Calculated properties

Crystal	Space group	Case	Theory	Result	expt.
Fe12V5O26(PO4)	C2	-	r²SCAN+U	density 4.11 g/cm³	-
simple cubic Sn	-	spin polarization neglected	r²SCAN	volume 28.5 Å³/atom	Sn (I41/amd): volume 27.05 Å³/atom (diffraction)
Ti4CrAl3 intermetallic	No. 123	double counting: fixed, bands: pbesol, kelvin: 600	PBEsol+DMFT at 600 K with a fixed double counting	magnetic ions' share of the states at the poorer edge of the gap by DMFT, taken as 0 if there is no gap or a wide band sets it 0.00 %	-
Ge2Sb2Se7	No. 59	-	r²SCAN+rVV10	magnetic moment 0.00 μB/atom	-
iridium tungsten oxide Ir2WO6	No. 150	-	B3LYP	magnetic moment 0.00 μB/atom	-
silver gallium sulfide AgGaS2	No. 14	-	HSE06	calculated least direct gap 2.11 eV	AgGaS2 (I-42d): band gap 2.73 eV
ThCu5Sb3	P21/m	-	r²SCAN+rVV10	formation energy -0.28 eV/atom	-
Sr3LaWN5	P-1	-	r²SCAN	formation energy -1.18 eV/atom	-